First-principles data

orthorhombic Al2Te3 (space group No. 44) | HSE06 | lattice constant a 4.182 Å | lattice constant b 12.66 Å | lattice constant c 6.144 Å | density 4.460 g/cm³ | mean distance to the nearest neighbour 2.592 Å; vs experimental value: Al2Te3 (hexagonal): density 4.5 g/cm³ (298 K)
tetragonal Pd5CuCd4 (space group No. 123), +3% [110] uniaxial strain | PET-OMAD-S (machine-learned potential) | volume 15.9 Å³/atom
hexagonal Sr2Ag2PSb (space group No. 187), (10-10) in-plane biaxial strain of +3% | PBEsol | density of states within about 0.2 eV of the Fermi level 0.057 states/eV per atom | energy relative to the unstrained cell 12.33 meV/atom | mean in-plane stress, positive in tension 2.523 GPa
monoclinic SrSc2O4 (space group No. 12) | vdW-DF2 | mean electron effective mass 1.95 m_e
trigonal Mo4Ir3Ni3 (space group No. 156) | r²SCAN (remark: doubtful) | formation energy 0.10 eV/atom
SrTa2O6 (space group P-31m), -1.2% biaxial strain in the (10-10) plane | HSE06 | computed band gap 6.02 eV; vs experimental value: unstrained SrTa2O6 (orthorhombic, Pnma): band gap 4.4 eV
orthorhombic Sr4In2Hg6Sn3Ge5 (space group No. 42) | PBEsol | computed band gap 0.00 eV
trigonal V2Re7 (space group No. 164), (0001) in-plane biaxial strain of -2.4% | BLYP | density of states within about 0.2 eV of the Fermi level 0.876 states/eV per atom | energy relative to the unstrained cell 23.81 meV/atom | mean in-plane stress, positive in tension -11.09 GPa
tetragonal PuPt3 (space group No. 123) | MACE-MPA-0 (machine-learned potential) (remark: not the ground state) | volume 18.0 Å³/atom; vs experimental value: PuPt3 (Pm-3m): volume 17.29 Å³/atom (diffraction)
monoclinic Zr3CoBi (space group No. 11) | SG4 | density of states within about 0.2 eV of the Fermi level 0.834 states/eV per atom
tetragonal Cu3NbS4 (space group No. 121) | PBEsol | elastic constant C33 109.3 GPa | elastic constant C44 18.06 GPa | Poisson's ratio (Hill average) 0.415 | longitudinal speed of sound in a polycrystal 4.903 km/s | transverse speed of sound in a polycrystal 1.866 km/s | elastic Debye temperature 239.6 K
orthorhombic CdSeO4 (space group No. 63) | r²SCAN | formation energy -0.99 eV/atom; vs experimental value: CdSeO4 (phase not stated): formation enthalpy -151.3 kcal/mol (298 K)
MgLa2ZrO6 (space group R-3) | GAM (remark: doubtful) | mean electron effective mass 8.14 m_e
Ta4RhFe3 (space group P4/mmm) | PET-OMat-S (machine-learned potential) | volume 15.0 Å³/atom
monoclinic Ba2Mg2Sb3 (space group No. 12), -0.5% [001] uniaxial strain | PBEsol (remark: doubtful: the gap is so narrow that the bands may be inverted) | hole mass (harmonic mean over directions) 0.372 m_e
OsReO6, 2D sheet, +0.8% in-plane biaxial strain | r²SCAN | net magnetic moment 0.15 μB/atom
tetragonal TiPt9Cu2 (space group No. 139), I4/mmm ordering, 56% unlike pairs | r²SCAN | density of states within about 0.4 eV of the Fermi level 0.832 states/eV per atom | energy relative to the P4/mmm order -3.229 meV/atom
orthorhombic MgZnGa2Al2O8 (space group No. 44), (001) in-plane biaxial strain of -1% | evGW0@r²SCAN | computed band gap 6.43 eV
NaH2I (space group P21/m) | LDA | volume 21.1 Å³/atom
RuI3 (space group P-31m) | BEEF-vdW | volume 37.4 Å³/atom
TaMoCo3Ni3 (space group Amm2) | r²SCAN | volume 11.6 Å³/atom
SrCoNi3O8 (space group R-3m) | CHGNet 0.3.0 (machine-learned potential) | lowest optical phonon at the zone centre (negative if imaginary) 51.98 cm⁻¹
rhombohedral ordered GaAs0.4Sb0.6 (space group No. 160) | PBEsol | density of states within about 0.2 eV of the Fermi level 0.035 states/eV per atom
tetragonal RhIn3 (space group No. 136), 4 GPa | PBEsol | density of states within about 0.4 eV of the Fermi level 0.279 states/eV per atom